First-principles data

double perovskite Cs2NaFeCl6 in Fm-3m / PBE0 / spin moment of Fe 4.14 μB [expt.: ordered moment = 3.4 μB (for Fe, 1.5 K, neutron powder diffraction)]
cubic barium zirconate / GGA-PBE / highest phonon at Γ with LO-TO splitting 662 cm⁻¹
CuSiO3·H2O in R-3 / revPBE (remark: in its own antiferromagnetic order) / net magnetic moment 0.00 μB per atom
AlB2-type hafnium diboride in No. 191 / GGA-PBEsol / lattice constant c 3.455 Å [expt.: a = 3.141, c = 3.47 Å (ZrB2 type, hexagonal, X-ray diffraction)]
Na2CdSnS4 in No. 5 / B3LYP / calculated band gap 3.19 eV
KV2O4(IO3)3 in No. 46 / HSE / volume 15.5 Å³ per atom [expt.: volume = 15.30 Å³/atom (293 K, diffraction)]
C15 MgCu2 / BLYP / volume 15.1 Å³ per atom [expt.: volume = 14.42 Å³/atom (diffraction)]
Ba2InSbSe5 in Cmc21 / AM05 / volume 29.7 Å³ per atom [expt.: volume = 29.56 Å³/atom (153 K, diffraction)]
Cs3Bi2I6Cl3 in P-3m1 / r²SCAN+rVV10 / cohesive energy 2.76 eV per atom
EuCd2P2 in No. 164 / HSE06+D3 / calculated least direct gap 1.04 eV [expt.: band gap = 1.23 eV (4 K, infrared transmission edge)]
C12A7 (Ca12Al14O33) in No. 82 / r²SCAN (remark: the highest of several in any direction) / LO phonon at Γ 935 cm⁻¹
zinc-blende cadmium telluride in No. 216 / optB88-vdW / isotropic shear modulus 12.4 GPa / isotropic Young's modulus 33.4 GPa / isotropic Poisson's ratio 0.351 / elastic constant C11 47.2 GPa / elastic constant C12 32.6 GPa / elastic constant C13 32.6 GPa [expt.: shear modulus = 14.2 GPa, Young's modulus = 37 GPa (zincblende), Poisson's ratio = 0.41 (zincblende), C11 = 53.8 GPa (single crystal, 300 K), C12 = 36.8 GPa (cubic, single crystal)]
barium manganese arsenide (BaMn2As2) in No. 139 / PBE+D3 (remark: in its own antiferromagnetic order) / net magnetic moment 0.00 μB per atom
KAg2SbS3 in No. 2, structure relaxed at the r²SCAN level / G0W0 and the Bethe-Salpeter equation, for the lowest exciton, which may be dark or indirect / calculated optical gap 2.48 eV
rock-salt barium sulfide in No. 225 / r²SCAN+rVV10 / static dielectric constant 12.6 [expt.: static permittivity = 11.3]
manganese niobate (MnNb2O6) in No. 60 / GGA-PBEsol / volume 11.4 Å³ per atom [expt.: volume = 11.73 Å³/atom (diffraction)]
Bi2Ga4O9 in No. 55 / PBE0 / formation energy -1.72 eV per atom
A15 Nb3Pb / r²SCAN, corrected for spin-orbit coupling / formation energy 0.02 eV per atom [expt.: formation enthalpy = -41.6 kJ/mol (high-temperature direct synthesis calorimetry)]
beta-magnesium molybdate in No. 12 / GGA-PBEsol / formation energy -2.33 eV per atom [expt.: formation enthalpy = -329.9 kcal/mol (298 K)]
Ba2GdInSe5 in Cmc21 / r²SCAN / volume 30.9 Å³ per atom [expt.: volume = 29.57 Å³/atom (153 K, diffraction)]
inverse perovskite lithium barium fluoride / r²SCAN+rVV10 / static dielectric constant 11.9 [expt.: static permittivity = 11.71 (cubic)]
Li2In2SiSe6 in Cc / PBE0 / volume 25.9 Å³ per atom [expt.: volume = 25.07 Å³/atom (296 K, diffraction)]
ScAu in Pm-3m / MS2 / formation energy -0.83 eV per atom [expt.: formation enthalpy = -152 kJ/mol]
CsSmGeSe4 in No. 19 / BEEF-vdW / volume 33.6 Å³ per atom [expt.: volume = 31.04 Å³/atom (298 K, diffraction)]
C15 HfCo2 / HSE / volume 14.9 Å³ per atom [expt.: volume = 13.68 Å³/atom (diffraction)]
KEuPSe4 in No. 11, structure from r2SCAN with the rVV10 vdW correction / CAM-B3LYP / calculated band gap 4.62 eV [expt.: band gap = 1.88 eV]
zinc-blende aluminum arsenide in No. 216 / HSE / volume 23.0 Å³ per atom [expt.: volume = 22.67 Å³/atom (diffraction)]
LuAg2 in No. 139 / vdW-DF2 / formation energy -0.33 eV per atom
manganese bromide (MnBr2) in No. 164 / GGA-PBE / spin moment of Mn 4.40 μB [expt.: ordered moment = 5 μB (CdI2 type, for Mn)]
sodium trititanate (Na2Ti3O7) in No. 11 / vdW-DF-cx / lattice constant a 8.588 Å / lattice constant b 3.797 Å / lattice constant c 9.111 Å / cell angle β 101.81 degrees
La3CuGeSe7 in No. 173 / revTPSS / volume 25.5 Å³ per atom [expt.: volume = 25.46 Å³/atom (diffraction)]
K2EuGeSe5 in P21/c / HSE / calculated least direct gap 1.89 eV [expt.: band gap = 1.84 eV (monoclinic)]